DFT results

monoclinic ordered Hf0.25Zr0.75O2 [Pm, #6], under biaxial strain of -2.4% in the (001) plane; PBE; hole effective mass mh* harmonically averaged over directions 1.841 m_e
orthorhombic MnPd2 [Pnma, #62]; PBEsol; cell volume per atom 14.2 Å^3/atom
monoclinic HfTi2SiO8 [Pm, #6], uniaxially strained by +1.5% along [010]; LDA (remark: doubtful: the differences between the cells may be largely numerical noise or rounding); hole effective mass mh* harmonically averaged over directions 1.704 m_e
monoclinic In5Ga3Se5S3 [Pm, #6], under biaxial strain of +1% in the (001) plane; PBE+D3(BJ); calculated electronic band gap 0.41 eV
tetragonal barium metatitanate [P4mm, #99]; PBEsol; unit-cell parameter a 3.967 Å; length of lattice vector c 4.070 Å; theoretical density 6.045 g/cm³; average nearest-neighbor distance 2.089 Å; shortest interatomic distance involving Ti 1.839 Å; vs experimental value: a = 3.992, c = 4.036 Å (ferroelectric tetragonal perovskite, 300 K), density 6.1 g/cm³ (filler, printed as specific gravity)
tetragonal Co15Al4 [P4/mmm, #123]; PBEsol; heat of formation -0.04 eV per atom
trigonal ordered Hf0.5Ti0.5S2 [P-3m1, #164], (0001)-plane biaxial strain: +2%, cell clamped out of plane; GW (G0W0 from PBE); calculated electronic band gap 1.35 eV
MoS2 (moly disulfide), two-dimensional crystal, under an in-plane biaxial strain of +1.6%; HSE06; electron affinity 4.35 eV
tetragonal Sr2PdTeO6 [I4/m, #87]; PET-OMat-S (machine-learned potential); wavenumber of the lowest-lying optical phonon at the Brillouin zone centre (negative if imaginary) -52.19 cm-1
trigonal TiO2 (titanium(IV) oxide) [P3221, #154]; r2SCANh; calculated electronic band gap 4.81 eV; vs experimental value: TiO2 (anatase, I41/amd): band gap 3.2 eV
orthorhombic V3B4 [Immm, #71], under biaxial strain of +2% in the (010) plane; PBEsol; density of electronic states g(E) within roughly 0.2 eV on either side of the Fermi level 0.408 states/eV per atom; strain energy 13.58 meV per atom; mean in-plane normal stress in the tension-positive convention 12.73 GPa
TiW4Ru5 [P4/mmm], +0.8% biaxial strain in the (001) plane; PET-MAD-S 1.6 (machine-learned potential); cell volume per atom 14.8 Å^3/atom
Ga4P2AsSb [Pm]; PET-OMat-S+D3(BJ) (machine-learned potential); modulus of rigidity (Hill average) 38.51 GPa; aggregate Young's modulus Y (VRH) 96.69 GPa; Poisson's ratio (Hill) 0.256; estimated Vickers hardness (empirical correlation) 5.815 GPa; isotropic aggregate VP 4.910 km s⁻¹; aggregate shear-wave velocity VS 2.814 km s⁻¹
orthorhombic Nb3Mo3PtAl [Pmm2, #25]; PBEsol; heat of formation -0.25 eV per atom
CdO (cadmium monoxide), two-dimensional crystal, under an in-plane biaxial strain of -2.4%; PBE; max. Γ phonon freq. (computed cell) 499.7 cm-1; strain energy 13.06 meV per atom; average in-plane stress (tensile positive) -1.726 N/m
trigonal ordered Sn0.25Si0.75C [P3m1, #156], under biaxial strain of +3% in the (0001) plane; GW (G0W0 from PBE); calculated electronic band gap 2.03 eV
HfTaNb2N4 [P2/m], at 10 GPa; r²SCAN; density of electronic states g(E) within roughly 0.2 eV on either side of the Fermi level 0.368 states/eV per atom
trigonal AuCuSn2 [P-3m1, #164], [1-100] axis strained by +1.5%, remaining dimensions unchanged; PBE; average nearest-neighbor distance 2.728 Å; distance from tin to the closest atom in its first coordination shell 2.783 Å; maximum first-shell Sn–neighbour separation r_max 2.897 Å
Pd2GeSi [P4/mmm]; AM05; heat of formation -0.40 eV per atom
trigonal Au2ScGaS4 [P-3m1, #164]; r2SCAN+D3(BJ); elastic stiffness constant C13 58.54 GPa; elastic stiffness constant C33 309.5 GPa; elastic stiffness constant C44 6.93 GPa; Poisson's ratio (Hill) 0.371; isotropic aggregate VP 4.139 km s⁻¹; aggregate shear-wave velocity VS 1.874 km s⁻¹
hexagonal Hf3P2S3 [P-62m, #189], under biaxial strain of +1% in the (0001) plane; MACE-MPA-0 (machine-learned potential); cell volume per atom 19.3 Å^3/atom
orthorhombic TaWN2 [Pmm2, #25], under biaxial strain of +1.5% in the (001) plane; PBEsol; calculated electronic band gap 0.00 eV
orthorhombic ordered Sn0.5Ge0.5 [F222, #22], under biaxial strain of -2.4% in the (100) plane; GFN1-xTB (tight binding); strain energy 16.12 meV per atom; mean in-plane normal stress in the tension-positive convention -5.636 GPa
rhombohedral ZnSnN2 (zinc tin nitride) [R3m, #160]; PBE; unit-cell parameter a 3.425 Å; length of lattice vector c 16.63 Å; theoretical density 6.255 g/cm³; average nearest-neighbor distance 2.065 Å; distance from nitrogen to the closest atom in its first coordination shell 2.037 Å; maximum first-shell N–neighbour separation r_max 2.141 Å
cubic NiPtCu6 [Fm-3m, #225]; EAM (force field); modulus of rigidity (Hill average) 62.45 GPa; aggregate Young's modulus Y (VRH) 164.9 GPa; elastic stiffness constant C11 198.5 GPa; elastic stiffness constant C12 130.7 GPa; elastic stiffness constant C44 93.94 GPa
fluorite-type PtIn2, under biaxial strain of -1% in the (001) plane; PBE; cell volume per atom 22.3 Å^3/atom; vs experimental value: unstrained PtIn2 (Fm-3m): volume 21.37 Å³/atom (diffraction)
hexagonal RuSi (ruthenium monosilicide) [P63/mmc, #194]; PW91; density of electronic states g(E) within roughly 0.2 eV on either side of the Fermi level 0.531 states/eV per atom; average electron speed at the Fermi level 2.284 10⁵ m/s
SnGe3S4 [C2/m], -2% biaxial strain in the (001) plane; PET-OMat-S (machine-learned potential); strain energy 5.934 meV per atom; mean in-plane normal stress in the tension-positive convention -2.295 GPa
orthorhombic CsCoTlF6 [Imma, #74]; PBE+U; maximum site-projected spin moment 2.780 μB
BeAl2O4 [Pnma]; MACE-MPA-0 (machine-learned potential); cell volume per atom 8.4 Å^3/atom; vs experimental value: volume 8.14 Å³/atom (diffraction)
monoclinic VP2O7 [P21, #4], under biaxial strain of +1.2% in the (100) plane; PBE; total magnetic moment per atom 0.10 μB per atom
rhombohedral ordered Ge0.9Si0.1 [R3m, #160], (0001)-plane biaxial strain: -3.6%, cell clamped out of plane; Tersoff (force field); strain energy 39.49 meV per atom; mean in-plane normal stress in the tension-positive convention -8.483 GPa